Calculated properties

formula & symmetry & system & theory & remark & result & expt. \\
\hline
TaRuCoZn & #216 & - & DFT-HSE06 & - & bulk elastic modulus 239 GPa & - \\
PbGa2S2Se2 & #66 & - & DFT-PBEsol & - & bulk elastic modulus 40 GPa & - \\
VS2 & #205 & - & DFT-PBEsol & - & cell volume per atom 15.8 Å³ per atom & - \\
BaAuAgSnGe & #5 & - & DFT-PBEsol & - & cell volume per atom 23.9 Å³ per atom & - \\
BaGa2B2O7 & R32 & - & SevenNet-l3i5 (machine-learned potential) & - & heat of formation -2.33 eV/atom & - \\
AlNiPt2 & #123 & - & PBEsol+DMFT & - & computed band gap Eg 0.00 eV & - \\
WZn2Ga & #123 & - & DFT-HSE06 & without LO-TO splitting & highest Γ-point phonon frequency 228 cm-1 & - \\
LaMg2Ag4 & I4/mmm & on the lattice of SrMg2Ag4 & r2SCAN+rVV10 & doubtful & density of states within about 0.2 eV of the Fermi energy 0.537 states/eV per atom & - \\
Pb7Ge4Si & #156 & - & DFT-r2SCAN & - & heat of formation 0.30 eV/atom & - \\
LuYTa2O8 & P2 & - & DFT-HSE06 & - & bulk elastic modulus 123 GPa & - \\
VBiO5 & #15 & - & DFT-r2SCAN & without LO-TO splitting & highest Γ-point phonon frequency 901 cm-1 & - \\
Ti3W2Al & #123 & - & DFT-HSE06 & - & heat of formation -0.13 eV/atom & - \\
Pt5Se6Te4 & #156 & at p = 1.5 GPa & r2SCAN+D3(BJ) & without LO-TO splitting & highest Γ-point phonon frequency 210 cm-1 & - \\
SrCdBiF & P4/nmm & +1% uniaxial strain along [110] & DFT-PBEsol & - & wavenumber of the lowest-lying optical phonon at the Brillouin zone centre (negative if imaginary) 36.23 cm-1 & - \\
Ti3Ir2CoAl3 & P-62m & - & mBEEF & - & density of states within about 0.2 eV of the Fermi energy 0.456 states/eV per atom; DOS spin polarization near EF 12.76 %; largest local magnetic moment (spin contribution) 0.637 μ_B & - \\
BaSiTe3 & P-1 & - & DFT (LDA) & - & cell volume per atom 33.1 Å³ per atom & - \\
AgCuO2 & #47 & - & DFT-PBEsol & - & a-axis length 2.836 Å; unit-cell parameter b 3.328 Å; c 5.314 Å; mass density 6.735 g/cc; nearest-neighbor distance averaged over all atoms 1.958 Å; minimum distance from Ag to any other atom 2.187 Å & - \\
LiTl2GaF6 & #164 & - & HISS & - & computed direct band gap 6.535 eV & - \\
Pb3ZnSe2Te2 & #166 & - & BEEF-vdW & doubtful: the gap is so narrow that the bands may be crossed or inverted & computed band gap Eg 0.11 eV & - \\
SnPbSi2O8 & C2/m & on the lattice of SnGeSi2O8 & B1WC & - & computed band gap Eg 4.15 eV & - \\
CaNbSbO6 & #8 & - & DFT-r2SCAN & doubtful & harmonic mean of the directional hole effective masses 3.320 m_e & - \\
HgGa4P4Se & #160 & (0001) biaxial strain, ε = -0.75% & DD-r2SCANH+SOC & - & computed band gap Eg 1.63 eV & - \\
BaSrBeAs2 & Cm & - & DFT-PBEsol & - & cell volume per atom 27.6 Å³ per atom & - \\
SO3 & #14 & (010) biaxial strain, ε = +2% & r2SCAN+D3(BJ) & - & a-axis length 6.217 Å; unit-cell parameter b 4.036 Å; c 9.133 Å; mass density 2.468 g/cc; nearest-neighbor distance averaged over all atoms 1.463 Å; d_min(O–first shell) 1.408 Å & SO3 (P21/c): a = 6.2, b = 4.06, c = 9.31 Å (X-ray diffraction, on the paper's own axes); unstrained SO3 (asbestos-like form, P21/c): density 2.42 g/cm³ \\
Al2SnSe & I-42d & +3% biaxial strain in the (110) plane & r2SCAN+D3(BJ)-ATM & - & cell volume per atom 27.8 Å³ per atom & - \\
NaGaAs & C2/m & +1.12% shear strain between [001] and [010] & DFT-PBEsol & - & wavenumber of the lowest-lying optical phonon at the Brillouin zone centre (negative if imaginary) 77.09 cm-1 & - \\
fcc Cu & - & +2% axial strain in the [110] direction & optB86b-vdW & - & density of states within about 0.2 eV of the Fermi energy 0.298 states/eV per atom; mean Fermi velocity ⟨vF⟩ 11.04 10⁵ m/s; isotropically averaged Drude plasma energy 9.028 eV; direction-averaged ρλ 6.694 10⁻¹⁶ Ω m²; strain-induced change in total energy 1.990 meV atom⁻¹; uniaxial stress σ (positive in tension) 2.659 GPa & unstrained Cu (Fm-3m): plasma energy 8.88 eV (Drude fit to measured dielectric function) \\
GaI & C2/m & - & LMBJ & - & computed direct band gap 1.411 eV & - \\
BaTlO6I & #149 & - & DFT-PBEsol & - & wavenumber of the lowest-lying optical phonon at the Brillouin zone centre (negative if imaginary) 61.47 cm-1; ⟨ε∞⟩ 3.866; long-wavelength index of refraction (isotropic average) 1.966 & - \\
Li2PbGeSe2S2 & #42 & - & AM05 & - & cell volume per atom 21.9 Å³ per atom & - \\
Ca2AgZn3 & #166 & - & DFT-r2SCAN & - & density of states within about 0.2 eV of the Fermi energy 0.470 states/eV per atom; isotropically averaged Drude plasma energy 5.828 eV; basal-plane Drude plasma energy ħω_p 6.139 eV; intraband plasma energy for polarisation parallel to the c axis 5.151 eV; direction-averaged ρλ 11.98 10⁻¹⁶ Ω m²; resistivity–mean free path product in the basal plane 10.66 10⁻¹⁶ Ω m² & - \\
MgV2O6 & #38 & - & DFT-r2SCAN & - & computed band gap Eg 2.35 eV & - \\